formula; space group; system; method; remark; result; measured
Ti2TlC; P6_3/mmc, No. 194; -; r2SCAN meta-GGA; -; "lattice constant a 3.164 Å; length of lattice vector c 14.12 Å"; a = 3.15, c = 13.98 Å (MAX phase)
Y6Pt13Ga4; Im-3m, No. 229; -; r2SCAN meta-GGA; -; lattice constant a 9.497 Å; a = 9.447 Å (293 K, diffraction)
Au5In8Sb2; Cm, No. 8; -; r2SCAN meta-GGA; -; "lattice constant a 8.076 Å; lattice parameter b 4.662 Å; length of lattice vector c 19.57 Å"; -
FeAgCuO4; Imma, No. 74; -; DFT (PBEsol); -; "lattice constant a 5.576 Å; lattice parameter b 5.643 Å; length of lattice vector c 9.692 Å"; -
Co8PdS8; I4/mmm, No. 139; -; r2SCAN meta-GGA; -; "lattice constant a 7.001 Å; length of lattice vector c 9.901 Å"; -
ScZrP2; R-3m, No. 166; Ta_Zr center, 1-in-7 replacement; r2SCAN meta-GGA; -; "lattice constant a 3.718 Å; length of lattice vector c 18.40 Å; average distance from the dopant site to its 6 nearest neighbors 2.579 Å; relative change in volume per atom -1.210 %"; -
MnGaGe; P4/nmm, No. 129; Fe_Mn center, 1-in-8 replacement; r2SCAN meta-GGA; -; "lattice constant a 4.013 Å; length of lattice vector c 5.892 Å; average distance from the dopant site to its 12 nearest neighbors 2.679 Å; relative change in volume per atom -1.165 %"; -
VMo4GeSi2; C2/c, No. 15; -; r2SCAN meta-GGA; -; "lattice constant a 10.84 Å; lattice parameter b 9.696 Å; length of lattice vector c 4.838 Å"; -
TlCdZrF7; Cmcm, No. 63; Cu_Cd center, 1-in-4 replacement; HSE06 hybrid DFT; -; "lattice constant a 6.775 Å; lattice parameter b 11.30 Å; length of lattice vector c 8.371 Å; average distance from the dopant site to its 7 nearest neighbors 2.170 Å; relative change in volume per atom -2.788 %"; -
lacunar spinel Ti4GaS8; -; -; r2SCAN meta-GGA; -; lattice constant a 9.969 Å; -
HfTiTaPd; P4mm, No. 99; Zr_Ti center, 1-in-8 replacement; r2SCAN meta-GGA; -; "lattice constant a 3.242 Å; length of lattice vector c 6.784 Å; average distance from the dopant site to its 8 nearest neighbors 2.867 Å; relative change in volume per atom 1.049 %"; -
TaWO4; -; (100) surface slab, t_film ≈ 8 Å, surface ∥ parent {001}_tet; DFT (PBEsol); -; "lattice constant a 4.957 Å; lattice parameter b 9.921 Å; ⟨d_NN⟩ 1.957 Å; out-of-plane distance between the outermost atoms 7.241 Å"; -
Hf6GeAs2; P31m, No. 157; -; r2SCAN meta-GGA; -; "lattice constant a 7.224 Å; length of lattice vector c 3.815 Å"; -
NiSnSb; R-3m, No. 166; -; r2SCAN meta-GGA; -; "lattice constant a 4.523 Å; length of lattice vector c 21.15 Å"; -
BaSrMg2Si2; P4mm, No. 99; -; r2SCAN meta-GGA; -; "lattice constant a 4.592 Å; length of lattice vector c 7.718 Å"; -
MgFeAlO4; Imma; -; DFT (PBEsol); not the ground state; "lattice constant a 5.768 Å; lattice parameter b 5.819 Å; length of lattice vector c 8.248 Å; theoretical density 4.106 g/cm^3; ⟨d_NN⟩ 1.916 Å; mean Fe–neighbor distance (4 nearest neighbors) 1.903 Å"; -
Mg2Y; I41/amd; Zr substituting for Y, 1 in 8; r2SCAN meta-GGA; -; "lattice constant a 4.755 Å; length of lattice vector c 27.30 Å; average distance from the dopant site to its 12 nearest neighbors 3.254 Å; relative change in volume per atom -2.051 %"; -
Sr2FeAlO6; P4/mmm, No. 123; Ge_Al center, 1-in-4 replacement; r2SCAN meta-GGA; -; "lattice constant a 3.799 Å; length of lattice vector c 7.596 Å; average distance from the dopant site to its 6 nearest neighbors 1.900 Å; relative change in volume per atom 0.050 %"; -
Mg6La2Si3; P31m; -; r2SCAN meta-GGA; -; "lattice constant a 8.213 Å; length of lattice vector c 4.354 Å"; -
HgSn3SbAs; P2_1/m, No. 11; -; r2SCAN meta-GGA; -; "lattice constant a 8.789 Å; lattice parameter b 4.115 Å; length of lattice vector c 8.949 Å; theoretical density 7.739 g/cm^3; ⟨d_NN⟩ 2.898 Å; β (conventional cell) 92.77 °"; -
β1-Cu3Al; -; Au_Cu center (next to 8 Cu), 1-in-24 replacement; r2SCAN meta-GGA; -; "lattice constant a 5.816 Å; average distance from the dopant site to its 8 nearest neighbors 2.603 Å; relative change in volume per atom 1.758 %"; -
La2ScPt4Al3; C222, No. 21; -; DFT (PBEsol); -; "lattice constant a 6.082 Å; lattice parameter b 6.087 Å; length of lattice vector c 10.68 Å"; -
HfZrGa2; Cc, No. 9; Pb_Ga center (next to 2 Ga, 3 Hf and 4 Zr), 1-in-16 replacement; r2SCAN meta-GGA; -; "lattice constant a 5.470 Å; lattice parameter b 5.470 Å; length of lattice vector c 10.59 Å; average distance from the dopant site to its 9 nearest neighbors 2.900 Å; relative change in volume per atom 1.686 %"; -
sodium gadolinium sulfide; R-3m, No. 166; -; DFT (PBEsol); -; "lattice constant a 3.981 Å; length of lattice vector c 19.71 Å"; a = 4.019, c = 19.958 Å (diffraction)